Calculated properties

Crystal; Space group; Case; experiment; Theory; Result
LiMnF4; P1, #1; -; -; r2SCAN+U; "ρ_calc 2.01 g cm⁻³; energy above the convex hull of competing phases 108 meV/atom"
Co2Ni; Pnma, #62; u: 4.0, j: 0.44, double counting: fixed, kelvin: 600; -; PBEsol+DMFT at 600 K with U = 4 eV, J = 0.44 eV and a fixed double counting, paramagnetic; "DMFT spectral gap in the paramagnetic state 0.0 eV; DMFT quasiparticle mass enhancement m*/mb 1.4; linear specific-heat coefficient γ (DMFT, per f.u.) 33.3 mJ/(mol K²); largest long-time local moment (z component, paramagnetic DMFT) 0.4 Bohr magnetons; largest instantaneous local magnetic moment along one axis from DMFT 1.44 Bohr magnetons"
NaBa2NpO6; Fm-3m, #225; -; -; r²SCAN; volume per atom 15.7 A^3/atom
SrLaCoFeO6; R-3, #148; -; -; r2SCAN+U; net magnetization 0.60 μB/atom
MnFe4Al8; I4/mmm, #139; -; -; r²SCAN; heat of formation -0.19 eV per atom
KCrVF6; F-43m, #216; -; -; r2SCAN+U; ρ_calc 3.36 g cm⁻³
AgHgVO4; Pc, #7; -; AgHgVO4 (C2): volume = 14.04 Å³/atom (293 K, diffraction); r²SCAN; volume per atom 17.5 A^3/atom
RbNaBa2Cl6; Fm-3m; -; -; GGA-PBEsol; computed minimum direct band gap 3.57 eV
PdSeO3; P21/m, #11; -; -; GGA-PBE; heat of formation -0.62 eV per atom
cubic double perovskite Ba2CaReO6; -; species: InP; -; r²SCAN; "energy given off on taking up solid InP 2.90 eV per formula unit; gravimetric InP uptake in the first step 30.5 %"
CsSnPO4; P-1, #2; -; -; r²SCAN; net magnetization 0.00 μB/atom
K3Lu3Pt2S10; Cm, #8; -; -; r2SCAN+rVV10; net magnetization 0.00 μB/atom
IrOsO4; I41md; -; -; r²SCAN; "ρ_calc 11.61 g cm⁻³; cohesive energy per atom 5.46 eV per atom; density of states at the Fermi level 0.353 per eV per atom"
HfGe; Fm-3m; -; -; r2SCAN+rVV10; "ρ_calc 10.60 g cm⁻³; cohesive energy per atom 6.08 eV per atom; density of states at the Fermi level 0.21 per eV per atom"
W2CoB2; Immm, #71; -; volume = 10.26 Å³/atom (diffraction); GGA-PBE; volume per atom 10.3 A^3/atom
Sm4Fe3GeO12; P-1; transition: Curie; -; r2SCAN+U linear response, Monte Carlo; linear-response Curie temperature TC 341 K